DFT results

When F6FeGaIn (space group C2, No. 5) is calculated with r2SCAN+U and HSE06, the ε_inf is 2.45, the ionic dielectric constant is 11.3, the refractive index is 1.57, the linear birefringence is 0.006, the optical reflectivity at photon energies below E_g is 0.049 and the high-frequency polarizability α_∞ is 11.4 Å³ per formula unit.

We ran r2SCAN+U and HSE06 on Ca2FeSbO6 (space group P21/c) and found that its ε_inf is 4.21, its ionic dielectric constant is 14.9, its refractive index is 2.05, its linear birefringence is 0.017, its optical reflectivity at photon energies below E_g is 0.119 and its high-frequency polarizability α_∞ is 14.4 Å³ per formula unit.

When CaLa2O6Pd (space group P2_1/c, No. 14) is calculated with DFT-r2SCAN, the ε_inf is 5.26, the ionic dielectric constant is 14.5, the refractive index is 2.29, the linear birefringence is 0.036, the optical reflectivity at photon energies below E_g is 0.154 and the high-frequency polarizability α_∞ is 19.1 Å³ per formula unit.

We ran r2SCAN and r2SCAN+rVV10 on trigonal antimony triiodide and found that its ε_inf is 6.79, its ionic dielectric constant is 9.94, its refractive index is 2.61, its linear birefringence is 0.359, its optical reflectivity at photon energies below E_g is 0.198 and its high-frequency polarizability α_∞ is 25.9 Å³ per formula unit. Experiment gives SbI3 (R-3) an electronic permittivity of 5.3 (in the basal plane), a refractive index of 2.78 (at 589 nm, 298 K) and a size of the birefringence of 0.46 (single crystal, at 700 nm, 295 K, uniaxial negative).

We ran r2SCAN+U and HSE06 on F6MoV (space group Fm-3m, No. 225) (remark: has imaginary modes) and found that its ε_inf is 2.37, its refractive index is 1.54, its linear birefringence is 0.000, its optical reflectivity at photon energies below E_g is 0.045, its high-frequency polarizability α_∞ is 9.51 Å³ per formula unit and its max. polar LO freq. is 688 cm-1.

When barium hexafluorotitanate (BaTiF6) (space group R-3m, No. 166) is calculated with DFT-HSE06, the ε_inf is 2.42, the refractive index is 1.56, the linear birefringence is 0.038, the optical reflectivity at photon energies below E_g is 0.047 and the high-frequency polarizability α_∞ is 8.80 Å³ per formula unit.

When Ba2HfS3Se (space group Immm, No. 71) is calculated with DFT-HSE06, the ε_inf is 6.03, the refractive index is 2.46, the linear birefringence is 0.147, the optical reflectivity at photon energies below E_g is 0.177 and the high-frequency polarizability α_∞ is 29.7 Å³ per formula unit.

We ran DFT-HSE06 on Ba2Cl2NiO10Te4 (space group P-1, No. 2) and found that its ε_inf is 3.58, its refractive index is 1.89, its linear birefringence is 0.242, its optical reflectivity at photon energies below E_g is 0.095 and its high-frequency polarizability α_∞ is 39.0 Å³ per formula unit.

We ran DFT-r2SCAN on Ba2SrBN3 (space group P4/mmm) (remark: has imaginary modes) and found that its ε_inf is 5.37, its refractive index is 2.32, its linear birefringence is 0.545, its optical reflectivity at photon energies below E_g is 0.158, its high-frequency polarizability α_∞ is 19.7 Å³ per formula unit and its max. polar LO freq. is 1711 cm-1.

When Sr3WO6 (space group Cc) is calculated with DFT-HSE06, the ε_inf is 3.77, the refractive index is 1.94, the linear birefringence is 0.014, the optical reflectivity at photon energies below E_g is 0.102 and the high-frequency polarizability α_∞ is 16.4 Å³ per formula unit.

We ran DFT-HSE06 on AgInMg2S4 (space group I-42m, No. 121) and found that its ε_inf is 4.62, its refractive index is 2.15, its linear birefringence is 0.023, its optical reflectivity at photon energies below E_g is 0.133 and its high-frequency polarizability α_∞ is 24.6 Å³ per formula unit.

We ran DFT-HSE06 on ZnTiO3 (space group Cmc21) and found that its ε_inf is 4.88, its refractive index is 2.21, its linear birefringence is 0.135, its optical reflectivity at photon energies below E_g is 0.142 and its high-frequency polarizability α_∞ is 7.10 Å³ per formula unit.

We ran DFT-r2SCAN on Ba2YAg5S6 (space group C2/m) and found that its ε_inf is 6.46, its ionic dielectric constant is 7.96, its refractive index is 2.54, its linear birefringence is 0.098, its optical reflectivity at photon energies below E_g is 0.189 and its high-frequency polarizability α_∞ is 50.2 Å³ per formula unit.

When Fe2MoO4 (space group C2/m) is calculated with DFT-HSE06, the ε_inf is 6.52, the refractive index is 2.55, the linear birefringence is 0.351, the optical reflectivity at photon energies below E_g is 0.191 and the high-frequency polarizability α_∞ is 12.4 Å³ per formula unit.

We ran DFT-HSE06 on CaN2Zr (space group R-3m, No. 166) and found that its ε_inf is 7.53, its refractive index is 2.74, its linear birefringence is 0.278, its optical reflectivity at photon energies below E_g is 0.217 and its high-frequency polarizability α_∞ is 8.69 Å³ per formula unit.

We ran DFT-HSE06 on KSbO2 (space group C2/c) and found that its ε_inf is 3.41, its refractive index is 1.85, its linear birefringence is 0.247, its optical reflectivity at photon energies below E_g is 0.089 and its high-frequency polarizability α_∞ is 8.02 Å³ per formula unit.

We ran DFT-HSE06 on BaCdO2 (space group Pnma) and found that its ε_inf is 4.31, its refractive index is 2.08, its linear birefringence is 0.019, its optical reflectivity at photon energies below E_g is 0.122 and its high-frequency polarizability α_∞ is 8.48 Å³ per formula unit.

We ran DFT-r2SCAN on GaO6ScZn3 (space group R3m, No. 160) and found that its ε_inf is 4.05, its ionic dielectric constant is 8.18, its refractive index is 2.01, its linear birefringence is 0.020, its optical reflectivity at photon energies below E_g is 0.113 and its high-frequency polarizability α_∞ is 15.2 Å³ per formula unit.

When NaTi2(PO4)3 (space group R-3c) is calculated with DFT-HSE06, the ε_inf is 3.23, the refractive index is 1.80, the linear birefringence is 0.011, the optical reflectivity at photon energies below E_g is 0.081 and the high-frequency polarizability α_∞ is 23.3 Å³ per formula unit.

When high-temperature hexagonal barium aluminate is calculated with DFT-r2SCAN, the ε_inf is 2.86, the ionic dielectric constant is 9.74, the refractive index is 1.69, the linear birefringence is 0.010, the optical reflectivity at photon energies below E_g is 0.066 and the high-frequency polarizability α_∞ is 9.52 Å³ per formula unit. In experiments on BaAl2O4 (P63), the refractive index is 1.683 (at 589 nm).

When B9Cs4S9 (space group P-1, No. 2) is calculated with DFT-HSE06, the ε_inf is 3.29, the refractive index is 1.82, the linear birefringence is 0.068, the optical reflectivity at photon energies below E_g is 0.084 and the high-frequency polarizability α_∞ is 56.3 Å³ per formula unit.

We ran DFT-r2SCAN on ClO4PbRe (space group Pmn2_1, No. 31) and found that its ε_inf is 4.10, its ionic dielectric constant is 18.1, its refractive index is 2.03, its linear birefringence is 0.087, its optical reflectivity at photon energies below E_g is 0.115 and its high-frequency polarizability α_∞ is 14.8 Å³ per formula unit.

When B10Ba2O17 (space group P-1, No. 2) is calculated with DFT-HSE06, the ε_inf is 2.64, the refractive index is 1.63, the linear birefringence is 0.079, the optical reflectivity at photon energies below E_g is 0.057 and the high-frequency polarizability α_∞ is 26.4 Å³ per formula unit.

We ran DFT-r2SCAN on Be2Na2O9Si3 (space group Pnma, No. 62) and found that its ε_inf is 2.37, its ionic dielectric constant is 4.33, its refractive index is 1.54, its linear birefringence is 0.013, its optical reflectivity at photon energies below E_g is 0.045 and its high-frequency polarizability α_∞ is 14.1 Å³ per formula unit.